Computed values

At the HSE level, K2LiCuTe2 (space group P-4m2) shows a computed energy gap of 2.23 eV. According to GW (G0W0@r2SCAN), KSnSb (space group P63mc) (start: r²SCAN) has a computed energy gap of 0.98 eV. When KSnSb (P63mc) is measured, the band gap is 0.54 eV (powder, diffuse reflectance). According to HSE, KBO2 (space group Pnma) has a computed energy gap of 5.99 eV. At the GGA-PBEsol level, In2Se2S (space group Cc) shows a computed energy gap of 0.91 eV. At the DD-r2SCANH with spin-orbit coupling level, K2SnS3 (space group Cmc21) shows a computed energy gap of 3.32 eV. At the r²SCAN level, BrF3 (space group Cmc21) shows a computed energy gap of 2.82 eV. According to HSE, GaSbO4 (space group I41md) has a computed energy gap of 2.91 eV. At the r2SCAN+rVV10 level, PoCl4 (space group I41/amd) shows a computed energy gap of 1.84 eV. At the HSE level, YSeF (space group P63/mmc) shows a computed energy gap of 2.71 eV. According to r²SCAN, LiTcB4 (space group Immm) has a computed energy gap of 0.00 eV. According to r2SCAN+rVV10, Th2ReTcAl2 (space group C2/m) has a computed energy gap of 0.00 eV. According to HSE, Pb2DyTaO6 (space group Pnma) (remark: 4f levels left out) has a computed energy gap of 3.78 eV. At the r²SCAN level, CsYZnSe3 (space group Cmcm) shows a computed energy gap of 2.65 eV. When it is measured, the band gap is 2.41 eV ((010) face, optical). At the r²SCAN level, sinoite (Si2ON2) shows a computed energy gap of 5.60 eV. At the r²SCAN level, CaP2O6 (space group C2/c) shows a computed energy gap of 6.56 eV. According to HSE, ordered SrZr0.5Ti0.5O3 (space group P21/c) has a computed energy gap of 4.26 eV.